formula  space group  system  observed  functional  remark  result
GaAlNAs  No. 25  -  -  LDA  -  D(E) averaged from about 0.4 eV below to about 0.4 eV above EF 0.151 states/eV per atom
SrCaCu10  P6/mmm  -  -  GGA-PBE  -  D(E) averaged from about 0.4 eV below to about 0.4 eV above EF 0.395 states/eV per atom
Au₂PdBi  No. 123  -  -  GGA-PBEsol  -  D(E) averaged from about 0.4 eV below to about 0.4 eV above EF 0.395 states/eV per atom
BaAlGe  No. 187  -  -  GGA-PBE  -  D(E) averaged from about 0.4 eV below to about 0.4 eV above EF 0.526 states/eV per atom
2H-BaCoO₃  No. 194  -  ordered moment = 0.53 μB (for Co, by neutron diffraction, on a powder)  r²SCAN  -  D(E) averaged from about 0.4 eV below to about 0.4 eV above EF 0.378 states/eV per atom; spin polarization near the Fermi level -93.94 %; maximum site-projected spin moment 0.796 μ_B
C15 ZrMo₂  -  neutral Mo vacancy, supercell of 24 atoms  -  r2SCAN+rVV10  -  D(E) averaged from about 0.4 eV below to about 0.4 eV above EF 0.793 states/eV per atom
Nb3AsP2  Imm2  Pb substituting for As (site 2 of 2), 25% Pb  -  GGA-PBE  -  D(E) averaged from about 0.4 eV below to about 0.4 eV above EF 0.361 states/eV per atom
fcc Pd  -  -  -  rev-vdW-DF2  doubtful  D(E) averaged from about 0.4 eV below to about 0.4 eV above EF 1.642 states/eV per atom
WGeSi  P4/mmm  Zn substituting for Si, 25% Zn  -  SCAN  -  D(E) averaged from about 0.4 eV below to about 0.4 eV above EF 0.305 states/eV per atom
TaMoN₂  No. 143  neutral Ta vacancy (3-fold site), supercell of 36 atoms  -  GGA-PBEsol  -  D(E) averaged from about 0.4 eV below to about 0.4 eV above EF 0.412 states/eV per atom
NbWSe₃Te  No. 156  substitutional vanadium impurity at the Nb site, 1 in every 4 substituted  -  PBE+D3(BJ)  -  D(E) averaged from about 0.4 eV below to about 0.4 eV above EF 0.388 states/eV per atom; spin polarization near the Fermi level -14.86 %; total spin moment ms of the cell 3.188 μ_B; maximum site-projected spin moment 1.121 μ_B
CuPt-ordered In₀.₅Ga₀.₅Sb  -  substitutional Sn impurity at the Sb site (next to 3 Ga and 1 In), 1 in every 14 substituted  -  LDA  doubtful  D(E) averaged from about 0.4 eV below to about 0.4 eV above EF 0.155 states/eV per atom
TiSnS2Se2  P3m1  P substituting for S (site 2 of 2), 25% P  -  rSCAN  -  D(E) averaged from about 0.4 eV below to about 0.4 eV above EF 0.273 states/eV per atom
WZrSb2Cl2  P-6m2  neutral W-on-Sb antisite, 24-atom cell  -  TPSS  -  D(E) averaged from about 0.4 eV below to about 0.4 eV above EF 0.300 states/eV per atom
WReO6  Pmma  N substituting for O (site 5 of 5), 1 in 24  -  PW91  -  D(E) averaged from about 0.4 eV below to about 0.4 eV above EF 0.141 states/eV per atom
fcc Ir  No. 225  -  -  GGA-PBE  -  D(E) averaged from about 0.4 eV below to about 0.4 eV above EF 0.866 states/eV per atom